Simulation summary

We ran DFT-r2SCAN on Rb₂AlB₃O₇ (P2₁/c) and found that its energy of formation is -2.7 eV per atom.
We ran DFT-r2SCAN on B20 cobalt monosilicide and found that its mean absorption of a small sphere in water from 400 to 700 nm is 11.0 μm² per μm³.
We ran r2SCAN+D4, for the best-conducting or the mean polarisation on Y₂GeTe₇ (Cmm2) and found that its energy of the lowest plasmon for the best-conducting or the mean polarisation is 16.91 eV.
When Y₆MoO₁₂ (R-3) is calculated with DFT-r2SCAN, the static permittivity is 28.
When Bi₄SI₂ (C2/m) is calculated with r2SCAN+D4, the volume is 37 Å³ per atom.
We ran r2SCAN+rVV10 on Ta₂Fe₄ZnGe (P4/mmm) and found that its density is 11.48 g/cm³, its energy above competing phases is 137 meV/atom, its cohesive energy is 5.33 eV/atom and its states at Fermi level is 0.40 per eV per atom.
We ran rev-vdW-DF2 on BeBr₂ (beryllium dibromide) (P3m1) and found that its net moment is 0.0 μB per atom.
When Th₂Cu (I4/mcm) is calculated with DFT-r2SCAN, the net moment is 0.0 μB per atom.
When LiYbCl₃ (Cmcm) is calculated with r2SCAN+D4, the energy of formation is -2.4 eV per atom.
We ran r2SCAN+rVV10 on NaPdPCl₆ (P-1) and found that its net moment is 0.0 μB per atom.
We ran rev-vdW-DF2 on Li₄H₃ (P-3m1) and found that its calculated band gap of a free layer is 0.00 eV.
When LuRhH₆ (F-43m) is calculated with DFT-r2SCAN, the net moment is 0.0 μB per atom.
When Mg3Pt (P63/mmc) is calculated with DFT-r2SCAN, the volume is 19 Å³ per atom. Measurements on Mg3Pt (P63/mmc) find a volume of 18.87 Å³/atom (diffraction).
We ran r2SCAN+rVV10 on BaCd₂Sb₂ (P-3m1) and found that its net moment is 0.0 μB per atom.
When CaPt₆B₄ (P-3m1) is calculated with r2SCAN+rVV10, the net moment is 0.0 μB per atom.
We ran DFT-r2SCAN on BaNdInO₄ (Cmcm) and found that its energy of formation is -2.8 eV per atom.